CsCo2Cl5 [#157] by r²SCAN+U+rVV10 → magnetic moment 0.0 μB/atom
potassium hexachloropalladate(IV) (K2PdCl6) [#139] by r²SCAN → calculated least direct gap 0.36 eV
TlCuS [P4/nmm] by r²SCAN with spin-orbit coupling → band gap with spin-orbit coupling in r2SCAN 0.17 eV
Cu3TeS4 [#215] by PBE → magnetic moment 0.0 μB/atom
Tl2Ho4O9 [#12] by r²SCAN (remark: 4f moments left out) → magnetic moment 0.0 μB/atom
FeVWO7 [#2] by r²SCAN+U → formation energy -2.1 eV/atom
TlMgBrCl2 [#127] by HSE06 → calculated least direct gap 4.34 eV
Cu3SbS3 [#161] by r²SCAN → magnetic moment 0.0 μB/atom
FeRhF6 [R-3] by r²SCAN → formation energy -2.2 eV/atom
double perovskite Sr2LuSbO6 [#14] by G0W0@r²SCAN (with r²SCAN's spin-orbit coupling added) → calculated least direct gap by G0W0 with spin-orbit coupling 6.18 eV, calculated excess of the least direct gap over the band gap by G0W0 with spin-orbit coupling 0.16 eV
Ce2Yb7O10 [#10] by HSE06 → band gap by HSE06 0.38 eV
RbLuSe2 [#166] by PBE → volume 30 Å³/atom [expt.: volume = 29.06 Å³/atom (153 K, diffraction)]
lithium calcium germanate (Li2CaGeO4) [#31] by PBE → density 3.27 g/cm³, cohesive energy 4.91 eV/atom
CsMnFeS3 [#20] by HSE06 → calculated band gap 1.8 eV
Lu2I2BrCl3 [#5] by r²SCAN+rVV10 → volume 44 Å³/atom
InNbS2 [#187] by r²SCAN → formation energy -1.0 eV/atom
ScHfNb2C4 [R3m] by r²SCAN → magnetic moment 0.0 μB/atom
B2O3 [Fdd2] by r²SCAN → volume 11 Å³/atom [expt.: B2O3 (P3121): volume = 9.05 Å³/atom (diffraction)]
EuPdTl2 [#63] by r²SCAN → magnetic moment 1.8 μB/atom
KCeS2 [R-3m] by r²SCAN → volume 28 Å³/atom
ErAlN2 [#166] by r²SCAN → density 8.30 g/cm³, energy above competing phases 317 meV/atom
ScVMo2C4 [#164] by r²SCAN → volume 10 Å³/atom
CsAgTiF7 [#63] by r²SCAN+U → calculated least direct gap 0.29 eV
CaCo(TeO3)2 [P21/c] by PBE+U → volume 14 Å³/atom